## wurtzite silicon carbide, (0001) in-plane biaxial strain of -1.5%
GGA-PBEsol results
isotropic shear modulus μ (Hill approximation): 190.1 GPa
Young's modulus E in the Hill approximation: 453.3 GPa
C11: 546.1 GPa
C12: 136.9 GPa
C13: 66.65 GPa
experiment: unstrained SiC (phase not stated): shear modulus 200 GPa (ceramic), Young's modulus 440 GPa (298 K)

## B3 aluminum arsenide, +2% biaxial strain parallel to (111), zero out-of-plane strain
B3LYP results
calculated Eg^dir: 2.953 eV
experiment: unstrained AlAs (F-43m): smallest direct gap 3.13 eV (Γ point)

## rhombohedral CaCN2 (calcium cyanamide) in R-3m, (0001) in-plane biaxial strain of +1.6%
GGA-PBEsol results
mean atomic volume: 14.6 Å^3/atom
experiment: unstrained CaCN2 (R-3m): volume 14.54 Å³/atom (diffraction)

## tetragonal GaAlSb2 in P-4m2, at a pressure of 6 GPa
GGA-PBEsol results
a: 4.215 Å
cell parameter along the c axis: 5.947 Å
mass per unit volume: 5.346 g/cm^3
mean nearest-neighbour distance: 2.576 Å
shortest Ga nearest-neighbour distance: 2.573 Å
longest Ga–X distance (X = first-shell neighbor): 2.573 Å

## MoWN2 in P-6m2
GGA-PBE results
mean atomic volume: 10.3 Å^3/atom

## tetragonal TiSiO4 (titanium orthosilicate) in I-4m2, [110] axis strained uniaxially by +1.2%
PET-OMat-S (machine-learned potential) results
lattice thermal conductivity at 300 K, averaged over x, y and z: 15.82 W/m-K
in-plane (⊥ c) lattice thermal conductivity at 300 K: 15.14 W/m-K
κph ∥ c at 300 K: 17.20 W/m-K
directionally averaged lattice thermal conductivity at 300 K without isotope scattering: 15.91 W/m-K

## ZnGeN2 in R-3m, -3.6% biaxial strain in the (0001) plane
mBJ results
calculated Eg^dir: 2.900 eV
experiment: unstrained ZnGeN2 (Pna21): band gap 3.4 eV (photoluminescence)

## cubic SrF2 (strontium fluoride) in Fm-3m, in the HgF2 lattice
PBEsol+D3(BJ) results
remark: doubtful
harmonic average of the effective mass of holes over crystal directions: 2.872 m_0

## cubic K4I3Cl in Pm-3m
GGA-PBEsol results
bulk modulus B: 13 GPa

## Zn3HgSe4 in P-43m
GGA-PBEsol results
isotropic shear modulus μ (Hill approximation): 23.50 GPa
Young's modulus E in the Hill approximation: 62.54 GPa
highest Γ-point phonon frequency of the simulation cell: 210.5 cm-1
mixing energy relative to ZnSe and HgSe in the F-43m structure: 14.96 meV per atom
VRH Poisson's ratio: 0.331
longitudinal sound speed in the polycrystalline material: 3.875 km s⁻¹

## half-Heusler TiNiGe
WC results
average electron effective mass: 0.90 m_0

## face-centered cubic palladium
GGA-PBE results
mean atomic volume: 15.5 Å^3/atom
experiment: volume 14.75 Å³/atom (diffraction)

## fluorite-type strontium chloride in Fm-3m
GGA-PBEsol results
C44: 10.17 GPa
VRH Poisson's ratio: 0.327
longitudinal sound speed in the polycrystalline material: 4.274 km s⁻¹
transverse wave speed cT in a polycrystalline solid: 2.169 km s⁻¹
elastic-constant Debye temperature TD: 239.5 K
experiment: C44 9.72 GPa, Poisson's ratio 0.328 (fluorite, 300 K, Hill average from single-crystal constants, resonance), longitudinal speed of sound 4.284 km/s (fluorite, single crystal, 298 K, isotropic Hill average from single-crystal elastic constants, Brillouin scattering), transverse speed of sound 2.116 km/s (fluorite), Debye temperature 236.7 K (fluorite, single crystal, 298 K, from elastic constants, isotropic Hill average from single-crystal elastic constants, Brillouin scattering)

## ZrNi2Si2 in I4/mmm
WC results
calculated VBM–CBM gap: 0.00 eV

## rock-salt hafnium monocarbide in Fm-3m, +4.5% [001]/[110] shear strain
r²SCAN results
lowest zone-center optical phonon frequency (negative if imaginary): 403.7 cm-1

## tetragonal Hf2Au in I4/mmm
PBE+rVV10L results
DOS near EF (about ±0.2 eV): 0.360 states/eV per atom
average electron speed at the Fermi level: 4.889 10⁵ m/s